ordered W0.75Mo0.25N (space group No. 156) by PET-OMat-S (machine-learned potential) -> Hill shear modulus 77.64 GPa, VRH Young's modulus 213.7 GPa, single-crystal elastic constant C11 367.0 GPa, single-crystal elastic constant C12 230.3 GPa, single-crystal elastic constant C13 197.7 GPa, single-crystal elastic constant C33 677.1 GPa
NbAg5 (space group No. 123) by MACE-MPA-0 (machine-learned potential) -> wavenumber of the lowest-lying optical phonon at the Brillouin zone centre (negative if imaginary) 46.56 cm^-1
SnTiSiGeO7 (space group P1), on the lattice of SnHfSiGeO7 by r²SCAN+rVV10 -> calculated E_g^dir 1.942 eV
anti-NiAs-type niobium nitride by r²SCAN -> ρλ product along [001] 20.02 10⁻¹⁶ Ω m²
SrPb4Se5 (space group No. 71), constrained to the SrSn4Se5 lattice by PBEsol -> calculated E_g^dir 0.676 eV
GdZn2Al2 (space group I4/mmm) by HSE06 -> atomic volume 19 Å³/atom
Hf2TiN2 (space group R-3m) by rev-vdW-DF2 -> density of states within about 0.2 eV of the Fermi energy 0.500 states/eV per atom
orthorhombic tridymite (silica) (space group No. 20), P = 4.5 GPa by PBEsol (remark: without LO-TO splitting) -> top zone-centre optical mode 1251 cm^-1; vs measured: SiO2 (P42/mnm) at ambient pressure: highest zone-centre phonon = 966.2 cm⁻¹ (Raman)
ZrCu2Ga (space group P63/mmc) by MACE-MPA-0 (machine-learned potential) -> wavenumber of the lowest-lying optical phonon at the Brillouin zone centre (negative if imaginary) 88.32 cm^-1
ZnCd3Se4 (space group P-43m) by r²SCAN -> mixing energy relative to ZnSe and CdSe in the F-43m structure 9.519 meV atom⁻¹
MgMnCo2 (space group P4/mmm), -0.75% biaxial strain in the (001) plane by r²SCAN -> a-axis lattice constant 2.841 Å, c-axis lattice parameter 6.142 Å, mass density 6.600 g/cm3, mean NN distance 2.469 Å, shortest Co nearest-neighbour distance 2.404 Å, maximum distance from Co to its first-shell neighbors 2.841 Å
BaBe2Sb2 (space group No. 139) by MACE-MPA-0 (machine-learned potential) -> ΔE_f -0.3 eV atom⁻¹
CoCuSn8 (space group C222) by PBEsol -> wavenumber of the lowest-lying optical phonon at the Brillouin zone centre (negative if imaginary) 42.08 cm^-1
Ca3SiO (space group No. 74), biaxial ε_∥ = +2%, (001) plane by SCAN0 -> calculated E_g 1.3 eV; vs measured: unstrained Ca3SiO (Imma): band gap = 0.87 eV (powder, diffuse reflectance)
MgYNi2Bi2 (space group No. 164) by HSE06 (remark: without LO-TO splitting) -> top zone-centre optical mode 248 cm^-1
Al3B3As4Sb2 (space group No. 156), biaxial ε_∥ = +1.5%, (0001) plane by r²SCAN -> a-axis lattice constant 3.868 Å, c-axis lattice parameter 18.98 Å, mass density 4.434 g/cm3, mean NN distance 2.299 Å, shortest Sb nearest-neighbour distance 2.270 Å, maximum distance from Sb to its first-shell neighbors 2.535 Å